DFT results

InAgTeSe [Cc], Ag$_\text{In}$ by HSE06 hybrid DFT → transition level above valence band (-1/-2) 0.71 eV, transition level below conduction band (-1/-2) 0.21 eV
ZnSe [F-43m], Ru migration by the interstitial mechanism, zinc-blende, charge +2 by r2SCAN meta-GGA (remark: The program warned of excitonic_instability at the lowest form or on the highest hop, so an electronic state may not be the lowest; At the highest saddle the closed shell isn't the lowest electronic state; If the spin changes on the way, to 2 unpaired electrons, the barrier in r2SCAN in the smaller cell could be as low as 1.50 eV; If the spin changes on the way, to 4 unpaired electrons, the barrier in r2SCAN could be as low as 1.34 eV) → migration barrier (in all three dimensions) 2.13 eV
CaPt2Si2 [P4/nmm], (001) surface, ending in half a plane of Ca over Pt and, on the other side, ending in half a plane of Ca over Si by r2SCAN meta-GGA → mean surface energy 1.39 J/m², mean tensile surface stress averaged over directions -0.3 N/m
BiCa$_3$O$_6$ (11-23) surface [R-3], terminated by Bi over O and, on the other side, terminated by O over O, O, O and Ca$_2$O$_2$ by r2SCAN meta-GGA → mean surface energy 0.58 J/m², mean tensile surface stress averaged over directions 0.7 N/m
NiTmC$_2$ (1 0 0) surface [Amm2], terminated by NiC$_2$ over Tm by r2SCAN meta-GGA → work function 5.3 eV
Sc$_5$Sb$_3$ (1 0 0) surface [Pnma], terminated by 2 Sc over Sb by r2SCAN meta-GGA → work function 3.5 eV
GaCuSiSe$_4$ (1 1 0) surface [I-4], terminated by CuGaSe$_2$ over SiSe$_2$, from the bulk band edges by r2SCAN meta-GGA → ionization energy 6.1 eV
BaSi7N10 [Pc], neutral Ba vacancy, Ba-rich by r2SCAN meta-GGA → unrelaxed formation energy 9.18 eV, change of net moment 2 μB
2H-MoS2 [P63/mmc], (0001) surface, ending in S over Mo, from the bulk band edges by HSE06 hybrid DFT → ionization energy 5.7 eV; vs measured: MoS2 (2H monolayer, P63/mmc): ionisation energy = 6.02 eV (monolayer, UPS)
K2NaCo(CN)6 [P21/c], (001) surface, ending in N over K and C, from the bulk band edges by HSE06 hybrid DFT → electron affinity 1.3 eV
Mo$_4$Gd$_2$O$_{15}$ [P-1], V$_\text{O}^{0}$, site 2i at 0.11 0.88 0.17, O-rich by r2SCAN meta-GGA → unrelaxed formation energy 4.46 eV, change of net moment 0.0 μB
gallium monoarsenide, Mg$_\text{Ga}$-O$_\text{As}$ associate by HSE06 hybrid DFT → net spin moment (charge 0) 0 μB, net spin moment (charge -1) 1 μB, net spin moment (charge -2) 0 μB
sulvanite Cu3VS4 [P-43m], Si on V's site by HSE06 hybrid DFT → transition level above valence band (0/-1) 0.49 eV, transition level below conduction band (0/-1) 1.55 eV
alpha-quartz silicon(IV) oxide [P3$_2$21], Ge$_\text{Si}$-S$_\text{O}$ associate by HSE06 hybrid DFT (remark: Ge_Si–S_O(+3) may not be converged; the host may rearrange around Ge_Si–S_O(+3)) → metastable transition level above valence band (+3/+2) 0.61 eV, metastable transition level below conduction band (+3/+2) 7.17 eV
hP16-tungsten triboride (0001) surface [P6$_3$/mmc], terminated by a half-occupied layer of W over 3 B by r2SCAN meta-GGA → surface energy 3.9 J/m²
monoclinic HfO2 [P21/c], Ca on Hf's site next to N on O's site by r2SCAN meta-GGA (remark: the host may rearrange around Ca_Hf–N_O(+5); Ca_Hf–N_O(+5) may not be converged; the host may rearrange around Ca_Hf(0); N_O(+5) may not be converged) → binding energy (positive if they attract) (Ca_Hf(0) + N_O(+5) → Ca_Hf–N_O(+5)) 1.48 eV